Compound  Symmetry  Theory  Remark  Volume [Å³/atom]  expt.
In3Ga2Sb5  I-4m2  MACE-MPA-0 (machine-learned potential)  -  33.5  -
Sc6CuTe2  No. 189  HISS  -  22.0  -
Ti4Ir2Co  No. 166  r2SCAN+rVV10  -  15.8  -
Sr2YO3  C2/m  r2SCAN  -  15.8  -
In3La2YGa3  Amm2  PBEsol  -  24.0  -
Zr3GaN  Cmcm  r2SCAN  -  17.2  -
BaLiCuAs2  No. 129  SevenNet-0 (machine-learned potential)  -  21.2  -
Pb3ZnSSe3  Amm2  HSE06  -  28.1  -
Cu3Sc2InO6  No. 12  optPBE-vdW  -  13.6  -
MgPtCuIn  No. 216  r2SCAN+SOC  -  16.2  -
Ag2Cu3  No. 139  PBEsol  -  13.5  -
SrCaCo4Ga4  F222  r2SCAN  -  17.6  -
BiGaO3  No. 14  SevenNet-0 (machine-learned potential)  -  15.0  -
Cd4HgS2TeSe2  Cm  PBEsol  -  28.0  -
Ag2ZnBr4  No. 111  r2SCAN  -  30.6  -
NiAgCuAl4  Pm  PBEsol  -  14.2  -
PtCu4Ag  No. 12  PBEsol  -  12.9  -
Hf4Pt4Zn3Cd  No. 2  r2SCAN  -  17.4  -
Y3MnAl3SiGe  P-6  PBEsol  -  18.9  -
Rb2CdPb  Cmcm  PBEsol  -  41.4  -
LiSH (lithium hydrosulfide)  No. 40  HSE06  -  15.7  volume 15.90 Å³/atom (diffraction)
MgPd2  Pnma  EAM (force field)  doubtful: it relaxed to a cell whose proportions differ from the given one's by over 8%  16.6  -
Ga5As3Sb2  No. 119  PBEsol  -  24.9  -
MgO (magnesium oxide)  No. 8  SevenNet-0 (machine-learned potential)  -  12.3  MgO (Fm-3m): volume 9.34 Å³/atom (diffraction)
Sr3ZnNb2O9 (strontium zinc niobate)  No. 164  MACE-MPA-0+D3(BJ) (machine-learned potential)  -  13.2  -
Zr4Ti4Zn4GaSi3  I222  PBEsol  -  16.1  -
AlGa3Sb4O16  No. 5  PBEsol  -  10.6  -
Y2Ge2O7 (yttrium pyrogermanate)  No. 12  r2SCAN  -  14.1  Y2Ge2O7 (P41212): volume 13.02 Å³/atom (diffraction)
YGaN2  No. 156  PET-OMAD-S (machine-learned potential)  -  14.6  -
Y2Pt10AlGa3  No. 38  r2SCAN  -  15.9  -
Na3Ba2SrAsSb2  Amm2  HSE06  -  32.7  -
Cd2Si2SbAs3  No. 5  HSE06  -  25.4  -